| Compound | Symmetry | System | Theory | Remark | Result | expt. |
|---|---|---|---|---|---|---|
| diopside (CaMgSi2O6) | C2/c | -2% biaxial strain in the (001) plane | DFT-LDA | - | electron effective mass 0.45 m_e | - |
| W2NbGe2Si4 | No. 12 | - | MS2 | doubtful: it includes the strain energy of another functional's geometry | formation energy -0.2 eV/atom | - |
| Bi2IrFeO6 | No. 99 | - | revPBE | - | magnetic moment 0.5 μB/atom | - |
| CdTeMoO6 | - | 2D sheet | r2SCAN meta-GGA | - | electron affinity 4.7 eV | - |
| FeSe | Cmme | at 4 GPa | DFT-LDA | - | volume 16 Å³/atom | FeSe (P4/nmm) at ambient pressure: volume 19.66 Å³/atom (295 K, diffraction) |
| HfZr3O8 | No. 38 | +3% (001) biaxial strain, out-of-plane dimension fixed | DFT (PBEsol) | - | energy relative to the unstrained cell 34.14 meV/atom; mean in-plane stress, positive in tension 16.02 GPa | - |
| TlGaSeTe | No. 99 | 2 GPa | DFT (PBEsol) | doubtful | change in volume -5.316 % | - |
| Zr2Pd5Zn5 | No. 8 | +0.8% (001) biaxial strain | DFT (PBE) | - | density of states within about 0.4 eV of the Fermi level 0.523 states/eV per atom; energy relative to the unstrained cell 1.147 meV/atom; mean in-plane stress, positive in tension 1.247 GPa | - |